Crystal  Symmetry  Case  Theory  Result  experimental value
LuTe  P63/mmc  -  PBEsol  ΔHf -1.15 eV/atom  -
hexagonal diamond elemental silicon  P63/mmc  +0.5% strain applied along the [1-100] axis  PET-OMat-S (machine-learned potential)  cell volume per atom 20.5 Å³/atom  unstrained Si (Fd-3m): volume = 20.02 Å³/atom (300 K, diffraction)
Zn2LaSbO6  R-3  -  PBE  ΔHf -1.91 eV/atom  -
TiCuAl  P3m1  -  r2SCAN  Voigt–Reuss–Hill shear modulus 52.40 GPa; VRH-averaged elastic modulus E 136.5 GPa; C11 188.4 GPa; C12 65.96 GPa; C13 71.40 GPa; C33 251.4 GPa  -
AlCu3  Pmm2  at the lattice parameters of NiCu3  PBEsol  mean density of states in a window of roughly ±0.2 eV centred on EF 0.293 states/eV per atom; direction-averaged Drude plasma frequency 7.587 eV; product of resistivity and electron mean free path, averaged over directions 8.278 10⁻¹⁶ Ω m²  -
cubic double perovskite Ba2CaOsO6  -  +2.25% biaxial strain in (111), no Poisson relaxation  revPBE  calculated Eg 0.00 eV  -
M-yttrium orthotantalate  C2/c  -  PBE  cell volume per atom 12.5 Å³/atom  YTaO4 (P2/c): volume = 12.22 Å³/atom (diffraction)
Tl2Ga2SeSTe2  -  2D form  PBE  calculated lowest direct band-gap energy E_dir 1.142 eV  -